Simulation summary

According to linear response in PBEsol, with spin-orbit coupling, Ac3 Bi4 Th1 (Pm-3m, #221) has a λ with SOC of 0.23.
At the Boltzmann equation in r²SCAN+U level, Ni9 O10 (P-1, #2) (remark: without scattering by spins) shows a κ_lat anisotropy ratio (max/min) at 300 K from BTE calculations using r2SCAN with a Hubbard U correction of 1.28, a minimum over directions of the lattice thermal conductivity κ_l at 300 K from Boltzmann transport using r2SCAN with a Hubbard U correction of 10.48 W m⁻¹ K⁻¹ and an isotropically averaged lattice contribution to the thermal conductivity at 300 K (DFT+U, r2SCAN functional) of 12.2 W m⁻¹ K⁻¹.
According to HSE, VSe (P63/mmc) (temperature: 300) (remark: without scattering by spins) has a maximum directional lattice thermal conductivity κ_lat at T = 300 K (BTE with HSE06 force constants) of 23.79 W m⁻¹ K⁻¹, an average isotopically pure lattice thermal conductivity at 300 K (BTE, HSE06) of 19.84 W m⁻¹ K⁻¹, an a-axis lattice thermal conductivity at 300 K (BTE, HSE06) of 15.99 W m⁻¹ K⁻¹, a κ_ph,b (300 K, HSE06 BTE) of 15.99 W m⁻¹ K⁻¹ and a lattice thermal conductivity along the c axis at 300 K (BTE, HSE06) of 23.79 W m⁻¹ K⁻¹.
At the r²SCAN level, Mg2 N1 (R-3m, #166) shows an E_f of -0.63 eV/atom.
At the r²SCAN level, Al1 Mg2 Na2 O12 P3 (C2, #5) shows a total magnetic moment per atom of 0.00 μB per atom.
According to HSE06 with spin-orbit coupling where it matters, at 300 K, As3 Ge2 Si1 (C2/m, #12) (carriers: holes) has a hole density-of-states effective mass (HSE06) of 1.79 m_0.
According to DD-r²SCANH with spin-orbit coupling, Ga2 Se1 Te1 (R3m, #160) has a theoretical E_g of 1.12 eV. In experiments on GaTe0.5Se0.5 (alloy, monoclinic, C2/m), the band gap is 1.8 eV (nanostructure, photoluminescence).
At the r²SCAN+rVV10 level, Ba12 Co1 Hf10 Nb1 O36 (R3m, #160) shows an E_f of -3.55 eV/atom.
According to r²SCAN, B4 N4 Rb1 (P-6m2, #187) has a lowest of the three principal plasma energies of 1.07 eV, a median-to-maximum ratio of the plasma frequencies along the three principal axes of 1, a solar absorptance of a flat surface of 61 %, a light transmittance τ_v of a layer of thickness 200 nm under daylight illumination of 17 %, a Q_LSP (−ε′/ε″) at 555 nm of 0.00 and a reflectivity at 555 nm of 15 %.
At the r²SCAN, with independent particles level, Co13Al11 (P4/mmm) shows an Im(ñ) of the film at 248 nm of 1.70 and a n_film(248 nm) of 2.67.
According to r²SCAN, keatite silicon dioxide has a total magnetic moment per atom of 0.00 μB per atom.
According to r²SCAN, Ca1 F1 La1 O4 (Pnma, #62) has a position of the strongest Raman peak above 50 cm⁻¹ of 882 cm^-1, a Raman scattering efficiency of the strongest peak above 50 cm⁻¹ of 131.1 10⁻⁹ per cm and steradian, a total Raman scattering efficiency above 50 cm⁻¹ (excluding LO modes) of 399.4 10⁻⁹ per cm and steradian, an area of the most intense Raman band as a percentage of the total spectral area of 33 % and a maximum phonon frequency ω_max at the Gamma point (no NAC) of 888 cm^-1.
At the r²SCAN level, Ac1 Au1 Sn1 (F-43m, #216) shows a total magnetic moment per atom of 0.00 μB per atom.
At the r²SCAN+rVV10 level, the (10-17) surface of SiS2F12 (R-3) shows a γ_surf of 0.18 J/m2.
At the r²SCAN+rVV10 level, the (101) surface of Tl2SmCl5 (Pnma) (remark: 4f levels left out) shows a VBM depth below vacuum of 6.48 eV.
According to r²SCAN, layered perovskite Ca3Ti2O7 has a cell volume per atom of 11.9 Å3/atom.